compound  symmetry  experiment  functional  remark  net moment [μB per atom]
SnSbSe  No. 12  -  rev-vdW-DF2  -  0.00
Li3LaBi2  No. 164  -  r2SCAN+rVV10  -  0.00
Sr2MnO4  No. 139  -  r2SCAN+U  -  0.00
InSiS3  No. 162  -  r2SCAN+rVV10  -  0.00
Nb2MoB2  P4/mbm  -  DFT (r2SCAN)  -  0.00
LiPtIn4  I4/mcm  -  DFT (r2SCAN)  -  0.00
Ga2GeSe  No. 122  -  r2SCAN+rVV10  -  0.00
Pt2In3  No. 164  -  r2SCAN+rVV10  -  0.00
Y2Fe12Co5  R-3m  -  DFT (r2SCAN)  -  2.09
CaTi3O7  Pnma  -  DFT (r2SCAN)  -  0.00
FeCoNi3  No. 63  -  OFR2  -  1.28
SrCa2P2  No. 164  -  hybrid DFT (HSE06)  -  0.00
La5B2O2N4  No. 12  -  DFT (r2SCAN)  -  0.00
SmMnSi2  No. 63  saturation moment per atom = 0.475 μB (powder, 4.2 K, magnetisation extrapolated to infinite field)  DFT (r2SCAN)  4f moments left out  0.00
CsLi2BS3  No. 62  -  r2SCAN+rVV10  -  0.00
V8Ga  I4/mmm  -  DFT (r2SCAN)  -  0.00
Ba2AlV2F11  No. 145  -  r2SCAN+U  -  0.00
NbWNi6  No. 25  -  DFT (r2SCAN)  -  0.00
CoRhAs  No. 62  -  DFT (r2SCAN)  -  0.28
LiMgInO3  Imm2  -  r2SCAN+rVV10  -  0.00
Mg2SeS  P-4m2  -  hybrid DFT (HSE06)  -  0.00
Pr2B5  No. 15  -  DFT (r2SCAN)  4f moments left out  0.00
SrCaPb  No. 62  -  optB86b-vdW  -  0.00
ScZr2Bi  I-4  -  DFT (r2SCAN)  the magnetic order is undecided  0.11